Simulation summary

r²SCAN, against HSE06's band edges run on 3R-copper(I) aluminate, iron interstitial finished: distance of the deepest charge transition level from the closer band edge = 0.87 eV
HSE06 run on LiNO3 (lithium nitrate) (space group R-3c) finished: HSE06 bulk modulus = 41 GPa, HSE06 shear modulus G = 25 GPa, HSE06 Young's modulus = 63 GPa; vs measured: bulk modulus 40 GPa
r²SCAN+D3 run on Bi2Te3 (bismuth(III) telluride) (space group R-3m) finished: calculated difference between the minimum direct gap and the fundamental band gap of the freestanding monolayer = 0.19 eV, IP of the freestanding monolayer = 5.61 eV, vacuum level difference across the freestanding monolayer = 0.00 eV, calculated E_g(monolayer) − E_g(bulk) = 0.59 eV, net magnetic moment per unit area of a freestanding monolayer = 0 μB per nm²
r2SCAN run on NiZr2N2(110) surface (space group I4/mmm) (remark: on (110), with the saddle 0.12 eV below the gas) finished: r2SCAN NH3(g) dissociative chemisorption barrier = 0.00 eV
r2SCAN run on MgNiIn (space group Fddd) finished: volume per atom = 17.1 Å³ per atom
the study of doping limits (r²SCAN+rVV10, against HSE06's band edges) run on InAsTe3 (space group P21/m) finished: n-type doping limit below the conduction band minimum = -0.57 eV, p-type Fermi-level pinning energy above the valence-band maximum = 0.21 eV
r2SCAN run on LiYF4 (lithium yttrium fluoride) (space group I41/a) finished: shear elastic modulus = 34 GPa, modulus of elasticity in tension = 90 GPa; vs measured: shear modulus 32 GPa, Young's modulus 75 GPa (tetragonal, single crystal, 300 K)
PBEsol run on Sc6TcPd5 (space group Cmmm), neutral vacant scandium site finished: net moment change per monovacancy (ΔM_vac) = 0.00 μ_B
r2SCAN run on Sr2Au6Si3 (space group P-62m) finished: magnetic moment = 0.00 μB per atom
r²SCAN+rVV10 run on Th5Tc3(10-11) surface (space group P63/mcm) finished: γ_surf = 1.41 J/m2
RPBE run on BiPd2Te2 (space group P63/mmc), (0001) surface finished: E_ad of H using RPBE = 0.64 eV
r2SCAN run on Sc2Co2Al(001) surface (space group Immm) finished: γ_surf = 1.52 J/m2
r2SCAN run on Ce3Cu3Sb4 (space group I-43d) finished: ΔH_f = -0.88 eV/atom
r2SCAN run on löllingite-type ruthenium diarsenide finished: ΔH_f = -0.45 eV/atom
HSE06 run on BaCa7Ge16O40 (space group C2) finished: calculated bandgap energy = 4.49 eV
r²SCAN+rVV10 run on Ag2HgSiTeSe3 (space group P1) finished: volume per atom = 26.0 Å³ per atom
r2SCAN run on Sr7Cu44As23 (space group Fm-3m) finished: volume per atom = 15.6 Å³ per atom; vs measured: volume 15.87 Å³/atom (295 K, diffraction)
r²SCAN, against HSE06's band edges run on InTa7O19 (space group P-6c2), tellurium interstitial finished: donor level below the CBM = 0.91 eV, distance of the deepest charge transition level from the closer band edge = 0.91 eV
r2SCAN run on orthorhombic trizirconium tetranitride, no spin finished: volume per atom = 11.8 Å³ per atom; vs measured: Zr3N4 (I-43d): volume 10.94 Å³/atom (diffraction)
HSE06 run on Sr3PbCl8 (space group I4/mmm) finished: calculated bandgap energy = 5.42 eV
r²SCAN+rVV10 run on CuSbP2Te6 (space group R-3) finished: volume per atom = 30.1 Å³ per atom
r2SCAN run on Y5N (space group R-3m) finished: volume per atom = 27.2 Å³ per atom
r2SCAN run on Pt2SeS (space group P-4m2) finished: volume per atom = 20.1 Å³ per atom
r²SCAN+U+rVV10 run on CoMoSeO6 (space group P21212) finished: calculated direct gap E_g^dir = 3.27 eV